Simulation summary

With r²SCAN, we obtain for InGa4As2Sb3 (space group Imm2, No. 44) (remark: doubtful: the gap is so narrow that the bands may be crossed or inverted) a calculated band gap Eg of 0.11 eV. With HISS, we obtain for Cd4SnSe5 (space group I4/mmm, No. 139) (uniaxial [110] strain of -2%) a calculated band gap Eg of 0.00 eV. With PBE0, we obtain for SrSn3Se4 (space group Pm-3m, No. 221) (remark: doubtful: the run may have ended in a false, metastable or unconverged electronic or spin state) a calculated band gap Eg of 0.61 eV. With HSEsol, we obtain for zircon-type YVO4 (uniaxial [001] strain of +0.5%) a calculated band gap Eg of 4.36 eV. Measurements on unstrained YVO4 (zircon, I41/amd) find a band gap of 3.8 eV (single crystal, optical absorption and reflectance).